formula & symmetry & case & experimental value & theory & calculated band-gap energy [eV] \\
\hline
ordered In$_{0.25}$Ga$_{0.25}$Al$_{0.5}$As$_{0.5}$Sb$_{0.5}$ & Pm & +2.4% equibiaxial strain in (001) & - & HSE03 & 0.00 \\
Ta$_2$PSbS$_2$ & Cm & - & - & AM05 & 0.00 \\
ordered Sn$_{0.5}$Si$_{1.5}$GeC & Pm & 20 GPa & - & r2SCAN & 0.00 \\
CoPt$_3$Si$_8$ & Cmmm & - & - & TPSS & 0.00 \\
InGe & F$\bar{4}$3m & 4 GPa & - & r2SCAN & 0.00 \\
B$_8$N$_7$P & Pm & - & - & PBE & 0.52 \\
CoSO4 & Cmcm & spins alternating (001) planes & - & r2SCAN+rVV10 & 1.80 \\
Ir$_5$CoAl$_6$ & Cmmm & uniaxial strain ε = -1% along [100] & - & PBE & 0.00 \\
zuktamrurite (FeP$_2$) & - & - & band gap = 0.37 eV & GW (G0W0 from PBE) & 0.55 \\
alpha-FeSO$_4$ & - & spin polarization neglected & - & HSE06 & 3.96 \\
ZrPtS$_4$ & P2/m & -3% equibiaxial strain in (100) & - & GW (G0W0 from PBE) & 1.02 \\
ordered Mg$_{0.4}$Cd$_{0.6}$Te & Imm2 & at the lattice parameters of Mg$_2$Zn$_3$Te$_5$ & Mg0.4Cd0.6Te (alloy, F-43m): band gap = 2.35 eV (film, 5 K) & PBEsol & 1.67 \\
ordered Mg$_{0.75}$Zn$_{0.25}$O & Pm$\bar{3}$m & - & - & GW (G0W0 from PBE) & 4.46 \\
layered LiNbO$_2$ & - & 3 GPa & - & r2SCAN & 1.86 \\
cubic CsPbBr$_3$ & Pm$\bar{3}$m & applied [001]–[110] shear of +5.4% & - & HSE06@PBE & 1.89 \\
La2TaNbO8 & C2 & - & - & HSE06@PBE & 5.77 \\
InTaCl8 & P2 & - & - & HSE06@PBE & 4.15 \\
Ga2PAs & R3m & - & Ga2PAs (alloy, F-43m): band gap = 2.0 eV (300 K) & HSE06 & 1.61 \\
NaLiO & F$\bar{4}$3m & - & - & PBE0@PBE & 5.13 \\
Pd8Ge3Si5 & Cm & - & - & PBEsol & 0.00 \\
ordered W$_{0.5}$Mo$_{0.5}$N & P$\bar{3}$m1 & +2% equibiaxial strain in (10$\bar{1}$0) & - & PBE & 0.00 \\
orthorhombic BaTiO$_3$ & - & +2% equibiaxial strain in (001) & unstrained BaTiO3 (tetragonal perovskite): band gap = 3.2 eV (approximate value) & LDA & 2.05 \\
ordered Sn$_{0.5}$Ge$_{0.5}$O$_2$ & Cmmm & uniaxial strain ε = +2% along [001] & - & HSE06@PBE & 2.22 \\
ordered Hf$_{0.75}$Ti$_{0.25}$O$_2$ & P$\bar{4}$m2 & at the lattice parameters of Hf$_3$ZrO$_8$ & - & GW (G0W0 from PBE) & 3.73 \\